When anatase TiO2 (I41/amd) (+1% uniaxial strain along [110]) is calculated with SCAN, the volume per atom is 11.4 A^3/atom. As measured, unstrained TiO2 (I41/amd) has a volume of 11.35 Å³/atom (298 K, diffraction).

We ran DFT-PBE on rock-salt LaS (Fm-3m) and found that its volume per atom is 25.4 A^3/atom. In the lab, LaS (Fm-3m) shows a volume of 25.08 Å³/atom (diffraction).

We ran WC on AlGaSb2 (P4/mmm, No. 123) and found that its volume per atom is 23.2 A^3/atom.

We ran DFT (r2SCAN) on Ti2Nb2VN5 (R3m) and found that its volume per atom is 9.9 A^3/atom.

When PbWS2Se2 (P2/m, No. 10) is calculated with rev-vdW-DF2, the volume per atom is 23.0 A^3/atom.

We ran DFT-PBEsol on Ta3CN2 (Amm2, No. 38) (biaxially strained by -1.2% in the (001) plane) and found that its volume per atom is 11.3 A^3/atom.

When Ta2Nb2V2C5N (Pm, No. 6) is calculated with DFT-PBEsol, the volume per atom is 10.9 A^3/atom.

When Ta3Sn (Pm-3m, No. 221) is calculated with DFT-PBEsol, the volume per atom is 18.2 A^3/atom. Experimentally, Ta3Sn (Pm-3n) has a volume of 18.36 Å³/atom (diffraction).

When antifluorite magnesium stannide (Fm-3m, No. 225) (P = 2 GPa) is calculated with SevenNet-l3i5 (machine-learned potential), the volume per atom is 25.2 A^3/atom. As measured, Mg2Sn (Fm-3m) at ambient pressure has a volume of 25.80 Å³/atom (diffraction).

We ran DFT-PBEsol on Bi2RuScO6 (P4/mmm, No. 123) and found that its volume per atom is 12.6 A^3/atom.

When In2NSb (R3m, No. 160) is calculated with DFT (LDA), the volume per atom is 23.1 A^3/atom.

When hexagonal-diamond Ge (P63/mmc) (+0.8% uniaxial strain along [11-20]) is calculated with AM05, the volume per atom is 23.3 A^3/atom. Experiment gives unstrained Ge (Fd-3m) a volume of 22.64 Å³/atom (298 K, diffraction).